According to GGA-PBEsol, Al5Fe4Ga in P4/mmm, #123 (collinear AFM, moments changing sign from one (100) plane to the next) has a net magnetic moment of 0.00 μB/atom.
At the HSE level, CdHg2MgSe4 in R3m, #160 (R3m atomic arrangement with 40% mixed pairs) shows a lattice constant a of 4.332 Å, a lattice constant c of 42.20 Å, a density of 6.202 g/cm³ and a mean distance to the nearest neighbour of 2.635 Å.
At the r²SCAN level, Al2MoTi3 in Cmmm, #65 shows a density of states within about 0.2 eV of the Fermi level of 0.364 states/eV per atom, a shear modulus (Hill average) of 67.48 GPa, a Young's modulus (Hill average) of 174.7 GPa, a Poisson's ratio (Hill average) of 0.294, a longitudinal speed of sound in a polycrystal of 6.742 km/s and a transverse speed of sound in a polycrystal of 3.640 km/s.
According to LDA, 1T-molybdenum(IV) sulfide (at 2 GPa) has a calculated band gap of 0.00 eV.
At the HSE level, B20 cobalt monosilicide in P213, #198 (+1% uniaxial deformation along [111]) shows a calculated band gap of 0.00 eV.
At the GGA-PBEsol level, Fe6MnNi7 in P4/mmm, #123 shows a formation energy of -0.03 eV/atom.
At the PET-OMat-S (machine-learned potential) level, Mn2HgS2Te in I-4m2 (remark: not the ground state; without LO-TO splitting) shows a highest zone-center phonon frequency of 262 cm-1.
According to EAM (force field), Cu3Ni5 in R-3m, #166 has a volume of 11.2 Å³/atom.
At the PET-OMat-S (machine-learned potential) level, AsGa4N2P in P3m1, #156 (P3m1 atomic arrangement with 30% mixed pairs) shows a volume of 16.7 Å³/atom.
At the LDA level, Ni2AuSn in F-43m shows a density of states within about 0.2 eV of the Fermi level of 0.605 states/eV per atom and a mean Fermi velocity of 5.952 10⁵ m/s.
At the optB88-vdW level, Cu3In8Ir in Pm-3m, #221 shows a volume of 22.0 Å³/atom.
At the GGA-PBEsol level, CoPd in R-3m, #166 (at 9 GPa) shows a volume of 12.2 Å³/atom.
According to r²SCAN+D3(BJ), BrHISc in P3m1, #156 has a volume of 21.5 Å³/atom.
At the Stillinger-Weber (force field) level, Cd4HgSTe4 in Cm, #8 shows a lowest optical phonon at the zone centre (negative if imaginary) of 49.74 cm⁻¹.
At the rVV10 level, C20H12N4S4 in C2/c, #15 (at 3 GPa) (remark: without LO-TO splitting) shows a highest zone-center phonon frequency of 3199 cm-1.
According to LDA, KOsBr6 in R-3m (at 1 GPa) has a largest spin moment on one atom of 1.247 μB.
According to GGA-PBEsol, CrNi3Te4 in R3m, #160 (ferromagnetic alignment) has a calculated band gap of 0.00 eV.
According to r²SCAN+SOC, GeSi4 in I41/amd, #141 has a volume of 20.6 Å³/atom.
At the r²SCAN-L level, IrNi5 in Cmmm, #65 shows a density of states within about 0.2 eV of the Fermi level of 1.424 states/eV per atom, a spin polarisation near the Fermi level of -51.58 % and a largest spin moment on one atom of 0.712 μB.
According to r²SCAN, Ti4W5 in I4/mmm, #139 (+1.2% uniaxial deformation along [100]) has a calculated band gap of 0.00 eV.
At the HSE06+D3(BJ) level, carbon ditelluride in P42/mnm, #136 (at 2 GPa) shows a calculated smallest direct gap of 1.583 eV.
At the DD-r²SCANH level, CaGa4O7 in C2/c, #15 (+1.5% uniaxial deformation along [010]) shows a calculated band gap of 5.85 eV.
According to MACE-MPA-0 (machine-learned potential), calcium pyrotantalate in C2/m, #12 has a volume of 16.5 Å³/atom. Measurements on Ca2Ta2O7 (Fd-3m) find a volume of 12.67 Å³/atom (diffraction).
At the r²SCAN level, Zr5BSn3 in P63/mcm (-0.5% uniaxial strain along [1-100]) shows a mean transverse strain of 0.113 %.
According to LDA, C4Br6 in C2/m has a hole mass (harmonic mean over directions) of 1.161 m_e.
At the r²SCAN+rVV10 level, C22H24Te4 in P-1, #2 shows a formation energy of 0.02 eV/atom.
At the vdW-DF level, LaSb in P4/mmm (remark: doubtful: it includes the strain energy of another functional's geometry) shows an energy relative to the Pm-3m structure of -10.48 meV/atom.
At the r²SCAN level, Co2Cu2In3Sb3 in P3m1, #156 shows a bulk modulus of 89 GPa.
According to PBEsol+DMFT, Ni4Rh in I4/mmm, #139 (biaxially strained by -2% in the (001) plane) has a largest lasting moment of a d shell in the paramagnet of 0.319 μB, a largest instantaneous moment of a d shell of 1.271 μB and a mass enhancement of the quasiparticles of 2.017.
At the r²SCAN level, MnZrO3 in R3c (+1.5% biaxial strain in the (0001) plane) shows a net magnetic moment of 0.00 μB/atom.
According to LDA, Co6TiW in Fm-3m, #225 has a density of states within about 0.2 eV of the Fermi level of 0.947 states/eV per atom.
According to PET-OMat-S (machine-learned potential), CoMn5 in P-62m, #189 has a formation energy of -0.04 eV/atom.